Computed values

ordered Ga₀.₈Al₀.₂Sb (I4̄m2, #119); PBEsol; atomic volume: 28.7 Å3/atom
Al1 Mo1 Ni2 (P6₃/mmc, #194); OFR2; atomic volume: 12.7 Å3/atom
Pd2 Ta1 (Immm, #71); TM; atomic volume: 15.4 Å3/atom; vs measured: volume 15.36 Å³/atom (diffraction)
Hg2 Sr1 (Cmmm, #65); PBEsol (remark: doubtful: the cell's symmetry or starting geometry may have kept it from a lower structure); atomic volume: 27.6 Å3/atom; vs measured: Hg2 Sr1 (P6/mmm): volume 27.13 Å³/atom (diffraction)
Cr2Ir (Cmcm); PBEsol; atomic volume: 12.3 Å3/atom
ordered CdSe₀.₅Te₀.₅ (P4/nmm, #129); LDA; atomic volume: 24.2 Å3/atom
Ag1 As2 In3 Se2 (P4̄m2, #115); r2SCAN+D4; atomic volume: 28.0 Å3/atom
alpha-N (Pa3̄, #205), at 2 GPa; MACE-MPA-0+D3(BJ) (machine-learned potential); atomic volume: 18.4 Å3/atom
Hf6 In3 Mo1 Nb2 (Cmmm, #65); PBEsol; atomic volume: 20.0 Å3/atom
ordered MgS₀.₈Te₀.₂ (I4̄m2, #119); mBEEF; atomic volume: 24.5 Å3/atom
Cd1 O1 (Pm3̄m, #221); vdW-DF3-opt2; atomic volume: 12.3 Å3/atom; vs measured: Cd1 O1 (Fm-3m): volume 12.95 Å³/atom (diffraction)
ZrCo2Zn (Fm-3m); TM; atomic volume: 13.3 Å3/atom
Ag1 Ba2 P1 (R3m, #160); PET-OMat-S (machine-learned potential); atomic volume: 39.6 Å3/atom
Co1 Si1 Ta4 (I422, #97), +1.6% uniaxial strain along [110]; HSE06; atomic volume: 15.8 Å3/atom
half-Heusler TaIrGe; PBEsol; atomic volume: 17.6 Å3/atom
antifluorite Na₂S; TPSS; atomic volume: 23.7 Å3/atom; vs measured: volume 23.39 Å³/atom (diffraction)
Y₂C electride (R3̄m, #166), +1.6% biaxial strain in the (0001) plane; r2SCAN+D3(BJ)-ATM; atomic volume: 23.5 Å3/atom; vs measured: unstrained Y2C (R-3m): volume 22.71 Å³/atom (diffraction)
Mg1 Te1 (F4̄3m, #216), +2% uniaxial strain along [001]; r²SCAN; atomic volume: 33.9 Å3/atom; vs measured: unstrained Mg1 Te1 (P63mc): volume 33.00 Å³/atom (diffraction)
As4 Be1 Ge2 Zn1 (I4̄, #82); PET-OMat-S (machine-learned potential); atomic volume: 21.9 Å3/atom
ordered GaP₀.₆As₀.₄ (Imm2, #44); PBEsol; atomic volume: 21.1 Å3/atom
Ge4AsP3 (I4mm), at 3 GPa; PBEsol; atomic volume: 17.5 Å3/atom
LaGa2AlSb4 (C2/m); MACE-MPA-0 (machine-learned potential); atomic volume: 26.4 Å3/atom
Ag2 P1 S4 (I4̄2m, #121); PBEsol; atomic volume: 22.9 Å3/atom
ordered SnSe₁.₇₅S₀.₂₅ (R3m, #160); HSE06; atomic volume: 26.7 Å3/atom
ordered Sc₂Se₂Te₀.₅S₀.₅ (C2/m, #12); SevenNet-0 (machine-learned potential); atomic volume: 25.4 Å3/atom
Nb1 O4 Sc1 (Cmc2₁, #36), +2.4% biaxial strain in the (001) plane; HSE06; atomic volume: 13.1 Å3/atom
As2 Be2 Mg1 (P3̄m1, #164); PET-OMat-S+D3(BJ) (machine-learned potential); atomic volume: 15.4 Å3/atom
Al2 P1 (C2/m, #12); LDA; atomic volume: 16.5 Å3/atom
Hf1 Ni1 Pt2 (P4/mmm, #123); GAM; atomic volume: 15.4 Å3/atom
ordered Hf₀.₅Zr₂.₅Rh₂Cu (I4mm, #107), +4.5% biaxial strain in the (110) plane; PET-OMat-S (machine-learned potential); atomic volume: 17.8 Å3/atom
ordered Hf₀.₇₅Ti₀.₂₅P (P3m1, #156), at 7.5 GPa; r2SCAN+SOC; atomic volume: 16.6 Å3/atom
Au1 In1 Zr1 (P6₃mc, #186); LDA; atomic volume: 20.0 Å3/atom